Calculated properties

KSrHfBiO6 (P42/mmc, #131) by SevenNet-0 (machine-learned potential) => volume 14.8 Å³/atom
alpha-gallium mononitride, (0001) in-plane biaxial strain of -0.75% by PBE+D3(BJ) => volume 11.5 Å³/atom; vs experimental value: unstrained GaN (P63mc): volume = 11.52 Å³/atom (diffraction)
YSeH (P-6m2, #187), uniaxial [11-20] strain of +2.4% by r2SCAN+rVV10 => volume 16.8 Å³/atom
Cu4InGa3O8 (P-3m1, #164), (0001) in-plane biaxial strain of -1.5% by SevenNet-l3i5 (machine-learned potential) => volume 11.8 Å³/atom
AlNbC2 (P63mc) by r2SCAN => volume 13.2 Å³/atom
zinc tin nitride (ZnSnN2) (R3m, #160), (0001) in-plane biaxial strain of +1% by r2SCAN => volume 13.8 Å³/atom
Cs2AlGaS4 (C2, #5) by r2SCAN => volume 31.4 Å³/atom
Ga2AlN3 (P3m1, #156), (0001) in-plane biaxial strain of +0.5% by PBE => volume 11.5 Å³/atom